LaPdP (P63/mmc), (11-20) surface, 6.3 Å film | HISS | calculated smallest valence-to-conduction band gap at the same k-point 0.497 eV
SrAgIn (P-62m), (10-10) surface, 13.5 Å film | vdW-DF-cx | vacuum work function 1.88 eV
L12 PtNi3(1 1 1) surface, 8.3 Å slab | HSE06 | mean density of states in a window of roughly ±0.2 eV centred on EF 0.338 states/eV per atom | spin polarisation near the Fermi level -1.83 % | largest local magnetic moment (spin contribution) 1.163 Bohr magnetons
Cs4H3Br (Pmmm), neutral Cs vacancy (site 1 of 3), 32-atom cell | HSE06 | calculated largest Eg near the Fermi energy 3.364 eV | net spin magnetic moment per cell 1 Bohr magnetons | largest local magnetic moment (spin contribution) 0.145 Bohr magnetons
NaO3 (Imm2), (010) surface, 13.5 Å film | HSE03 | vacuum work function 5.73 eV
orthorhombic SrPdGa4 (Cmcm) | HSE12s | mean density of states in a window of roughly ±0.4 eV centred on EF 0.305 states/eV per atom
tetragonal Hf5CN4(1 1 0) surface (I4/mmm), 9.0 Å slab | HSE06 | mean density of states in a window of roughly ±0.2 eV centred on EF 0.180 states/eV per atom
hexagonal Rh3Cu(11-20) surface (P-6m2), 5.3 Å slab | r²SCAN+SOC | vacuum work function 4.62 eV
Sc3Ru2Al (P4/mmm) | r2SCAN | cell volume per atom 17.4 Å3/atom
HfCu4Zn (F-43m), Ti substituting for Hf, 1 in 4 | HSE06 | mean density of states in a window of roughly ±0.4 eV centred on EF 0.248 states/eV per atom
cubic MnFe2Al (Fm-3m), substitutional Zn impurity at the Mn site, site fraction 1/8 | r2SCAN (remark: not the ground state; doubtful: two programs disagree under PBEsol) | energy of substitution -0.16 eV
hexagonal SrPtZn (P-6m2), substitutional Ni impurity at the Zn site, site fraction 1/8 | HSE06 (remark: doubtful) | energy of substitution 0.99 eV
PtNiGe2 (P21/m), (010) surface, 9.0 Å film | HSE06 | vacuum work function 4.86 eV
cubic ordered Hf0.5Zr0.5V2 (F-43m) | r2SCAN | lattice parameter a 7.309 angstrom
monoclinic ordered Hf0.5Ti2.5VN2 (Pm) | r²SCAN+SOC | mean density of states in a window of roughly ±0.4 eV centred on EF 0.533 states/eV per atom
tetragonal ordered Zr0.5Ti0.5O2(1 0 0) surface (P-421m), 4.7 Å slab | LDA+U | surface energy σ 1.33 J m-2
Na2PbMnCl6 (R3), neutral Mn-on-Cl antisite (site 2 of 2), 30-atom cell | r²SCAN+rVV10 | net spin magnetic moment per cell 19 Bohr magnetons | largest local magnetic moment (spin contribution) 4.541 Bohr magnetons
NiWO4 (P2/c), (010) surface, 11.2 Å film | HSE06 (remark: not the ground state) | VBM depth below vacuum 9.07 eV
tetragonal KGaPo2(1 0 1) surface (I4/mcm), 8.2 Å slab | WC (remark: doubtful: it includes the strain energy of another functional's geometry) | surface energy σ 0.32 J m-2
tetragonal Mg9InGa2 (P4/mmm) | r2SCAN | formation energy -0.08 eV/atom
Zr3AlC2 MAX phase, substitutional Zn impurity at the Al site, site fraction 1/6 | PBEsol | energy of substitution 0.81 eV
monoclinic CaB2N4H16 (C2/m), neutral interstitial N, supercell size: 69 atoms | rVV10 | calculated largest Eg near the Fermi energy 3.806 eV | calculated highest occupied to lowest unoccupied eigenvalue gap 0.918 eV
trigonal Eu2O2S(11-20) surface (P-3m1), 7.7 Å slab | PBEsol | net magnetic moment μ 2.40 μB per atom
orthorhombic La2NiS(0 0 1) surface (Cmcm), 8.2 Å slab | PBEsol | mean density of states in a window of roughly ±0.2 eV centred on EF 0.639 states/eV per atom
monoclinic LaBS3(1 0 0) surface (P21/m), 15.1 Å slab | HSE06 | mean nearest-neighbor separation 2.022 angstrom | z_max − z_min of the slab's atomic positions 13.51 angstrom | shortest interatomic distance 1.790 angstrom
ε-indium monoselenide, substitutional Ti impurity at the In site (site 2 of 2), site fraction 1/16 | r²SCAN+D3(BJ) (remark: doubtful: the run may have ended in a false, metastable or unconverged electronic or spin state) | calculated largest Eg near the Fermi energy 0.460 eV | calculated highest occupied to lowest unoccupied eigenvalue gap 0.000 eV; vs expt.: undoped InSe (P-6m2): band gap = 1.31 eV (4 K, near-band-edge photoluminescence peak)
B1 uranium arsenide | HISS | calculated Eg 0.00 eV; vs expt.: band gap = 0 eV (a metal, no gap)
trigonal Hf5ZrC3N3 (P3m1) | EV93 | mean density of states in a window of roughly ±0.4 eV centred on EF 0.217 states/eV per atom
tetragonal BaNbNiAs2 (I-4m2), substitutional Sb impurity at the As site, site fraction 1/10 | PBEsol | energy of substitution 0.90 eV
hexagonal Nb2Mn3Rh (P63/mmc), substitutional Ru impurity at the Rh site, site fraction 1/6 | LDA (remark: doubtful: it includes the strain energy of another functional's geometry) | energy of substitution 0.36 eV
Y5AsSb4 (I4/mmm), (001) surface, 15.1 Å film | PBEsol | vacuum work function 4.14 eV
orthorhombic CaAu5Ge2 (Immm) | r2SCAN | mean density of states in a window of roughly ±0.4 eV centred on EF 0.308 states/eV per atom